DFT results

r2SCAN run on KCuS [P63/mmc] finished: CBM effective mass = 0.20 m_0
rVV10 run on molybdenum ditelluride (MoTe2) [P-6m2, no. 187] (remark: without LO-TO splitting) finished: highest optical phonon frequency at Γ = 270 cm-1 [experiment: MoTe2 (P63/mmc): highest zone-centre phonon = 290 cm⁻¹ (micro-Raman)]
LDA run on Au6 Cd1 Pd1 [I4/mmm, no. 139], under 4 GPa (remark: doubtful) finished: N(E) within ~0.2 eV of E_F = 0.280 states/eV per atom
PBEsol run on copper zinc silicon sulfide (Cu2ZnSiS4) [Pc, no. 7], +2% strain applied along the [100] axis finished: static dielectric constant = 9.7
PBEsol run on Ca3 Cd1 O4 [Pmmm, no. 47], (001) biaxial strain, ε = -1% finished: wavenumber of the lowest-lying optical phonon at the Brillouin zone centre (negative if imaginary) = 106.2 cm-1, mean electronic dielectric constant ε_∞ = 4.356, directionally averaged long-wavelength refractive index = 2.087
PBEsol run on cobalt hexafluorozirconate (CoZrF6) [R-3, no. 148] finished: maximum local spin moment = 2.649 μB
PBEsol run on In2 Mg1 Sc3 [P4/mmm, no. 123] finished: N(E) within ~0.2 eV of E_F = 0.751 states/eV per atom, arithmetic mean of the Voigt and Reuss shear moduli = 31.14 GPa, VRH Young's modulus = 80.80 GPa, C11 = 78.56 GPa, C12 = 57.34 GPa, C13 = 61.89 GPa
vdW-DF3-opt1 run on Ga1 P1 Pt5 [P4/mmm, no. 123] finished: E_form = -0.45 eV/atom
PBEsol run on Ga8 N5 P3 [P3m1, no. 156] finished: wavenumber of the lowest-lying optical phonon at the Brillouin zone centre (negative if imaginary) = 44.99 cm-1
PET-OMAD-S (machine-learned potential) run on Ag1 Cu1 La4 Mg6 [Fmm2, no. 42] finished: V/N = 25.4 Å³/atom
HSE06 run on Mn2Pb [P63/mmc] finished: net spin moment = 2.97 μ_B/atom
PET-OMat-S (machine-learned potential) run on Al2 Ni1 [Fm-3m, no. 225] (remark: without LO-TO splitting) finished: highest optical phonon frequency at Γ = 298 cm-1
HSE06 run on CeZrPd2Sb2 [C2/m], -1.5% uniaxial strain along [11-20] finished: maximum local spin moment = 0.990 μB
PBEsol+SOC run on Ba1 Fe1 O6 Se1 [P312, no. 149] finished: maximum local spin moment = 1.669 μB, magnitude of the largest atomic orbital magnetic moment = 0.002 μB
LDA (VWN) run on Cu1 H1 Li1 [P4/mmm, no. 123] finished: N(E) within ~0.2 eV of E_F = 0.232 states/eV per atom, average Fermi velocity = 8.244 10⁵ m/s
MACE-MPA-0 (machine-learned potential) run on Al1 In1 La2 O2 Sr4 [I4/mmm, no. 139] finished: wavenumber of the lowest-lying optical phonon at the Brillouin zone centre (negative if imaginary) = -71.91 cm-1